Calculated properties

At the PET-MAD-S 1.6 (machine-learned potential) level, BaMoO₄ (#88) (external pressure of 16 GPa) shows an incompressibility of 122 GPa. Measurements on BaMoO4 (scheelite, I41/a) find a bulk modulus of 56 GPa (high-pressure synchrotron powder X-ray diffraction).
At the DFT-r2SCAN level, BaEu₄Y₄ (#139) shows an incompressibility of 22 GPa.
At the SevenNet-l3i5 (machine-learned potential) level, Hf₃GeO (#63) shows an incompressibility of 154 GPa.
At the DFT-r2SCAN level, CaLa₂SiO₆ (#148) shows an incompressibility of 158 GPa.